tetragonal WSi₂, biaxially strained by -2.4% in the (001) plane / LDA / average volume per atom 12.6 A^3/atom [experiment: unstrained WSi2 (I4/mmm): volume = 13.48 Å³/atom (diffraction)]
TiV2NbO8 (space group Cmmm), -1% uniaxial strain along [100] / CHGNet 0.3.0 (machine-learned potential) / average volume per atom 10.9 A^3/atom
orthorhombic BaSrZr₂O₆ (space group Amm2) / MACE-MPA-0 (machine-learned potential) / min. optical phonon freq. at Γ (imag. as negative) -38.82 cm-1
monoclinic PtPdGeSi (space group Pm) / r2SCAN / calculated energy gap 0.00 eV
monoclinic ordered Si₀.₅Ge₀.₅ (space group C2/c), at 0.5 gigapascals / PBE / average volume per atom 22.0 A^3/atom
tetragonal BaTiO₃ / SevenNet-0 (machine-learned potential) (remark: without LO-TO splitting) / highest phonon wavenumber at q = 0 (without LO–TO splitting) 600 cm-1 [experiment: highest zone-centre phonon = 515 cm⁻¹ (single crystal, Raman)]
orthorhombic HfWS₄ (space group Cmmm), at 1 gigapascals / MACE-MPA-0 (machine-learned potential) / average volume per atom 20.2 A^3/atom
Li3AgC2O6 (space group C2/m), at 12 GPa / PBEsol / electron band mass 1.02 mₑ
monoclinic Cd₄HfSnO₈ (space group P2/m), at 7.5 gigapascals / r2SCAN / a-axis lattice constant 5.523 Å / cell parameter along the b axis 3.173 Å / c 9.841 Å / theoretical density 8.425 g/cm3 / average nearest-neighbor distance 2.112 Å / distance from cadmium to the closest atom in its first coordination shell 2.228 Å
trigonal Ca₂AsCl (space group P3m1), biaxially strained by +1.5% in the (0001) plane / GW (G₀W₀@PBE) / calculated energy gap 2.65 eV
hexagonal AgBSi (space group P6₃/mmc) / PBEsol / theoretical density 5.918 g/cm3 / average nearest-neighbor distance 2.263 Å / a-axis lattice constant 3.430 Å / c 8.082 Å / average of the 3 shortest interatomic distances from the Si site 1.980 Å
monoclinic FeCo₃B₄ (space group Pm), +1.5% [001] uniaxial strain / PBE / calculated energy gap 0.00 eV
Pb3SnSe4 (space group P4/mmm) / rSCAN / average volume per atom 28.8 A^3/atom
B2 CoAl (space group Pm-3m) / EAM (force field) / bulk elastic modulus 131 GPa [experiment: bulk modulus = 162 GPa (CsCl type)]
trigonal GaB₂N₂As (space group P3m1) / PBEsol / mean density of states in a window of roughly ±0.2 eV centred on EF 0.052 states/eV per atom
cubic Sr₂MgIrO₆ (space group Fm-3m), biaxially strained by +1% in the (111) plane / PBE / a-axis lattice constant 7.990 Å / theoretical density 6.353 g/cm3 / average nearest-neighbor distance 2.128 Å / distance from strontium to the closest atom in its first coordination shell 2.798 Å / d_max from Sr to its first coordination shell 2.841 Å / out-of-plane strain normal to (111) -0.718 %